Computed values

Crystal	Symmetry	Case	experiment	Functional	Remark	Result
Zn2Sn2As3Sb	C2, No. 5	-2.4% (001) biaxial strain	-	HISS	-	theoretical Eg^dir 0.936 eV; E_strained − E_unstrained 11.49 meV per atom; ⟨σ∥⟩ (tension positive) -2.955 GPa
RuPt2Zn	P4/mmm, No. 123	-	-	r2SCAN	-	electronic DOS in a window of about ±0.2 eV centered on the Fermi energy 0.866 states/eV per atom; mean Fermi velocity ⟨vF⟩ 3.894 10⁵ m/s; free-carrier plasma energy averaged over all directions 5.709 eV; in-plane Drude plasma frequency 5.664 eV; ħω_p,c 5.797 eV; orientationally averaged ρλ figure of merit 7.548 10⁻¹⁶ Ω m²
Mo3N	P-6m2, No. 187	-	-	HISS	-	V/N 12.8 Å³ per atom
two-layer pseudowollastonite (CaSiO3)	C2/c	+2% biaxial strain in the (001) plane, other dimensions held	-	rigid-ion Morse (force field)	-	E_strained − E_unstrained 4.983 meV per atom; ⟨σ∥⟩ (tension positive) 2.773 GPa
YAgAl	P-62m, No. 189	-	-	SevenNet-0 (machine-learned potential)	-	V/N 21.5 Å³ per atom
Ba2YAg5S6	C2/m	+1% biaxial strain in the (010) plane	-	PBEsol	without LO-TO splitting	highest Γ-point phonon frequency 322 cm⁻¹
AgFe2IO6	R3, No. 146	-	-	r2SCAN+rVV10	-	net magnetic moment μ 0.00 μ_B/atom
ordered Sn0.25Si0.75	Imm2, No. 44	uniaxially strained by +1.6% along [001], zero transverse strain	-	HSE06	-	lowest ω_opt(Γ) (< 0 if imaginary) 52.39 cm⁻¹
TiAgAl5	P4/mmm, No. 123	-	-	optB86b-vdW	-	V/N 17.1 Å³ per atom
ordered Mg0.5Hg0.5O	R-3m, No. 166	uniaxial strain ∥ [0001]: -1.2%	-	r2SCAN	-	a-axis length 3.207 Å; unit-cell parameter c 17.90 Å; ρ 8.025 g/cm³; average nearest-neighbour interatomic distance 2.015 Å; distance from oxygen to the furthest atom in its first coordination sphere 2.104 Å; mean transverse strain ε_trans 0.345 %
La2SrIn	P4/mmm, No. 123	-	-	PBEsol	doubtful: the cell is unstable against strain in DFT	elastic modulus C11 14.28 GPa; elastic modulus C12 60.55 GPa; elastic modulus C13 20.88 GPa; elastic modulus C33 15.87 GPa; elastic modulus C44 20.25 GPa
YSc2AlN4	R-3m, No. 166	(10-10) in-plane biaxial strain of +1.6%, no out-of-plane cell relaxation	-	HSE06	-	lowest ω_opt(Γ) (< 0 if imaginary) 122.1 cm⁻¹
GaSnO3	P-31m, No. 162	-	-	r2SCAN	-	theoretical band gap Eg 1.88 eV
RbLiPdF6	P312	-	-	mBEEF	doubtful	me* 7.13 m₀
SrAg5	F-43m, No. 216	under an applied pressure of 1 GPa	SrAg5 (P6/mmm) at ambient pressure: volume = 21.47 Å³/atom (diffraction)	PBEsol	-	V/N 19.8 Å³ per atom
KCuO	I4/mmm, No. 139	-	-	HSE06	-	theoretical band gap Eg 2.83 eV
Sc3AlN4	C2/m	-0.75% biaxial strain in the (001) plane	-	vdW-DF2	-	V/N 11.1 Å³ per atom
gamma-CuBr	F-43m	-	volume = 23.03 Å³/atom (diffraction)	MACE-MPA-0+D3(BJ) (machine-learned potential)	-	V/N 22.4 Å³ per atom
low-temperature orthorhombic NaCN	Pmmn	-	a = 3.622, b = 5.447, c = 4.829 Å (5 K, powder diffraction, on the paper's own axes); NaCN (Fm-3m): density = 1.546 g/cm³	HSE06	-	ρ 1.675 g/cm³; average nearest-neighbour interatomic distance 1.609 Å; a-axis length 3.640 Å; lattice parameter b 5.497 Å; unit-cell parameter c 4.856 Å; ⟨dNN⟩ (Na site, 8-fold coordination) 2.705 Å
Ga4NP2Sb	P3m1, No. 156	-	-	MS-PBEl	-	E_f -0.06 eV/atom
CsLi2SeCl	I4mm	-	-	LDA	-	V/N 23.4 Å³ per atom
RbKCdO2	I4mm, No. 107	-	-	MACE-MPA-0 (machine-learned potential)	-	V/N 24.6 Å³ per atom
BaSrLa2Pt8	Immm, No. 71	-	-	PBEsol	-	E_f -0.80 eV/atom
Sr2SnGe2	P2/m, No. 10	-	-	r2SCAN	-	V/N 28.2 Å³ per atom
YPdP	P63/mmc	-	-	PBEsol	without LO-TO splitting	highest Γ-point phonon frequency 325 cm⁻¹
In4Sn	C2/m, No. 12	-	-	PBEsol	-	V/N 25.7 Å³ per atom
Ag2ScF5	Immm, No. 71	-	-	PET-MAD-S 1.6 (machine-learned potential)	-	lowest ω_opt(Γ) (< 0 if imaginary) 71.23 cm⁻¹
ordered Sr0.5Ca0.5I2	P2/m, No. 10	+1% (100) biaxial strain	-	rev-vdW-DF2	without LO-TO splitting	highest Γ-point phonon frequency 186 cm⁻¹
La2Rh4NiPtB2	I4/mmm, No. 139	-	-	HSE06	-	electronic DOS in a window of about ±0.4 eV centered on the Fermi energy 0.129 states/eV per atom; Hill shear modulus 63.73 GPa; Young's modulus (Voigt–Reuss–Hill average) 170.7 GPa; max. Γ phonon freq. (computed cell) 607.8 cm⁻¹; energy relative to the composition-weighted average of LaRh2PtB and LaRh2NiB in their P4/mmm forms -2.136 meV per atom; νH 0.339
Fe4ZnGa3Al4	Imm2, No. 44	-	-	r2SCAN	-	theoretical band gap Eg 0.00 eV
Ge5C	P2_1, No. 4	uniaxial strain ∥ [010]: +1.5%	-	r2SCAN	-	lowest ω_opt(Γ) (< 0 if imaginary) 63.03 cm⁻¹
WMoIrRh	Pmmm, No. 47	-	-	rev-vdW-DF2	-	electronic DOS in a window of about ±0.2 eV centered on the Fermi energy 0.498 states/eV per atom; mean Fermi velocity ⟨vF⟩ 7.054 10⁵ m/s